We ran GGA-PBE on half-Heusler DyPtBi (+1% biaxial strain in the (001) plane, other dimensions held) (remark: doubtful: the cells may be in different spin or electronic states, so their differences needn't come from the stated change) and found that its density of states within about 0.2 eV of the Fermi level is 2.550 states/eV per atom, its mean Fermi velocity is 0.626 10⁵ m/s, its spin polarisation near the Fermi level is -90.17 %, its largest spin moment on one atom is 4.729 μB, its energy relative to the unstrained cell is -11.37 meV/atom and its mean in-plane stress, positive in tension is 1.594 GPa.
We ran GGA-PBEsol on TiTaRu$_2$ [P4/mmm, No. 123] (-0.5% biaxial strain in the (001) plane) (remark: doubtful: the average over energy may be far from the value at the Fermi level itself, and can even change the other way) and found that its density of states within about 0.2 eV of the Fermi level is 0.766 states/eV per atom.
When Cr3PO7 [R3m] is calculated with GGA-PBEsol, the magnetic moment is 0.82 μB/atom.
We ran revPBE on lanthanum scandate [P3m1, No. 156] and found that its formation energy is -3.15 eV/atom.
When Ti$_5$C$_2$N$_3$ [R-3m, No. 166] is calculated with MACE-MPA-0 (machine-learned potential), the shear modulus (Hill average) is 197.0 GPa, the Young's modulus (Hill average) is 478.3 GPa, the elastic constant C11 is 541.5 GPa, the elastic constant C12 is 148.9 GPa, the elastic constant C13 is 155.1 GPa and the elastic constant C33 is 507.5 GPa. When Ti5C2N3 (alloy, Fm-3m) is measured, the Young's modulus is 459 GPa (298 K, sound velocity). When TiC0.40N0.60 (alloy, Fm-3m) is measured, the shear modulus is 199 GPa (296 K, surface Brillouin scattering).
We ran rev-vdW-DF2 on InCrBr$_3$ [P2$_1$/c, No. 14] (-1% biaxial strain in the (001) plane) and found that its magnetic moment is 0.80 μB/atom.
We ran GFN1-xTB (tight binding) on titanium dioxide-II [Pbcn, No. 60] and found that its calculated band gap is 2.04 eV. Experiment gives TiO2 (Pbcn) an optical gap of 3.18 eV (nanostructure, roughly, taken as an indirect gap, at an unstated temperature, by EELS and diffuse reflectance, on a nanocrystalline powder).
We ran PBE+D3(BJ) on SnSiO4 [Cmmm] (-3% biaxial strain in the (001) plane) and found that its energy relative to the unstrained cell is 24.14 meV/atom and its mean in-plane stress, positive in tension is -13.26 GPa.
We ran GGA-PBE on CdZnO2 [Pmn21] (remark: doubtful: the gap is so narrow that the bands may be crossed or inverted) and found that its calculated smallest direct gap is 0.105 eV.
When AuAgMg$_2$ [P4/mmm, No. 123] is calculated with GGA-PBEsol, the density of states at the Fermi level is 0.270 states/eV per atom and the mean Fermi velocity is 12.16 10⁵ m/s.
When ordered Si$_{0.125}$Ge$_{0.875}$ [Cm, No. 8] (+2% biaxial strain in the (010) plane) is calculated with PET-OMAD-S (machine-learned potential), the volume is 23.0 Å³/atom.
When a sheet of SnSeTe (+1.2% biaxial strain in its plane) is calculated with GGA-PBEsol, the mean distance to the nearest neighbour is 2.808 Å, the height between the outermost atoms is 3.354 Å, the shortest distance from Sn to its first shell of neighbours is 2.753 Å and the longest distance from Sn to its first shell of neighbours is 2.916 Å.
When CaHfTa$_2$O$_8$ [P2, No. 3] is calculated with GGA-PBE (remark: doubtful), the electron effective mass is 2.23 m_e.
When ordered AgCl$_{0.5}$Br$_{0.5}$ [Imma, No. 74] is calculated with GFN1-xTB (tight binding), the calculated band gap is 1.64 eV.
When FeNi2Cu [R3m] is calculated with MACE-MPA-0 (machine-learned potential), the shear modulus (Hill average) is 68.74 GPa, the Young's modulus (Hill average) is 181.3 GPa, the elastic constant C11 is 292.5 GPa, the elastic constant C12 is 120.5 GPa, the elastic constant C13 is 91.00 GPa and the elastic constant C33 is 312.2 GPa.
We ran PBE+U on GdPb$_2$Sn$_3$ [P-42$_1$m, No. 113] and found that its formation energy is 0.23 eV/atom.
We ran r²SCAN on rock-salt TiN [Fm-3m] (+1.5% uniaxial strain along [001]) and found that its density of states within about 0.2 eV of the Fermi level is 0.417 states/eV per atom, its mean Fermi velocity is 7.159 10⁵ m/s, its energy relative to the unstrained cell is 3.019 meV/atom and its uniaxial stress, positive in tension is 7.344 GPa.
When Y2Ga3Al3N8 [Pm] is calculated with PET-OMAD-S (machine-learned potential) (remark: without LO-TO splitting), the highest zone-center phonon is 846 cm-1.
When SnTa$_2$CGe$_2$ [I-4m2, No. 119] is calculated with r²SCAN, the calculated band gap is 0.00 eV.
We ran r²SCAN on ordered GaP$_{0.75}$As$_{0.25}$ [Amm2, No. 38] (at 6 GPa) (remark: without LO-TO splitting) and found that its highest zone-center phonon is 393 cm-1.
When a sheet of TiPO3 is calculated with HSE, the magnetic moment is 0.23 μB/atom.
When HfWN [Cm, No. 8] (+3.38% shear strain between [100] and [001]) is calculated with GGA-PBE, the calculated band gap is 0.00 eV.
When ordered W$_{0.5}$Mo$_{0.5}$O$_3$ [P4/nmm, No. 129] (+1% biaxial strain in the (110) plane) is calculated with GGA-PBEsol, the volume is 14.2 Å³/atom.
We ran GFN1-xTB (tight binding) on Bi3SbSeTe5 [Pm] (-0.8% uniaxial strain along [100]) and found that its volume is 29.3 Å³/atom.
When NbMo$_2$N$_3$ [P-6m2, No. 187] is calculated with r²SCAN, the density is 8.806 g/cm³, the mean distance to the nearest neighbour is 2.190 Å, the lattice constant a is 2.877 Å and the lattice constant c is 17.19 Å.
We ran GGA-PBE on Hg5Se2Te3 [I-4m2] and found that its volume is 34.5 Å³/atom.
When a sheet of ordered Hf$_{0.75}$Ti$_{0.25}$Se$_2$ (-0.5% uniaxial strain in its plane, at right angles to a shortest lattice vector) is calculated with GGA-PBEsol, the electron affinity is 5.32 eV.
We ran r²SCAN on CdZn3S2Te2 [Amm2] (Ima2 order) (remark: doubtful: it includes the strain energy of another functional's geometry) and found that its energy relative to the Cmm2 order is 3.239 meV/atom.
When Nb$_3$AsP$_2$ [Cc, No. 9] is calculated with GGA-PBEsol, the volume is 16.1 Å³/atom.
When PbZnSTe [P4/mmm, No. 123] (at 1 GPa) is calculated with SCAN, the calculated band gap is 0.00 eV.
When Na$_2$LiSbO$_4$ [P-6m2, No. 187] (+1% biaxial strain in the (0001) plane, other dimensions held) is calculated with MACE-MPA-0 (machine-learned potential) (remark: without LO-TO splitting), the highest zone-center phonon is 780 cm-1.
When TaHfC$_2$ [R-3m, No. 166] is calculated with PET-MAD-S 1.6 (machine-learned potential), the formation energy is -0.95 eV/atom.